DFT results

Ge2IrNi3Si2 (space group Pm, monoclinic), +1% equibiaxial strain in (001) by DFT (PBE) → distance from Si to its farthest first-shell neighbor 2.800 angstrom, out-of-plane strain normal to (001) -1.045 %
ordered GaP0.25As0.25Sb0.5 (space group R3m, rhombohedral) by PET-OMAD-S (machine-learned potential) → atomic volume 25 Å^3/atom
CoNi3Si8 (cobalt nickel silicide) (space group Pmmm, orthorhombic), +1.5% equibiaxial strain in (001) by vdW-DF2 → N(E) within ~0.4 eV of EF 0.209 states/eV per atom
TiVO4 (titanium vanadium oxide) (space group I-4m2, tetragonal), +2.25% equibiaxial strain in (110) by PET-OMat-S (machine-learned potential) → atomic volume 12 Å^3/atom
NbNiSi (space group P4/nmm) by DFT (PBE) → computed energy gap 0.0 eV
Sr2CoB6O12 (space group R-3) by PBE+U → highest spin moment of any atom 2.760 μ_B
CSi7 (space group R3m) by GFN1-xTB (tight binding) (remark: doubtful: the gap is so narrow that the bands may be crossed or inverted) → computed smallest valence-to-conduction band gap at the same k-point 0.096 eV
NiPt intermetallic (space group R-3m, rhombohedral) by AM05 → N(E) within ~0.2 eV of EF 1.524 states/eV per atom, average vF 3.283 10⁵ m/s, spin polarisation near the Fermi level -62.79 %, highest spin moment of any atom 0.746 μ_B; vs measured: Ni0.5Pt0.5 (alloy, Fm-3m): ordered moment = 0.28 μB (for Ni, magnetic diffuse neutron scattering)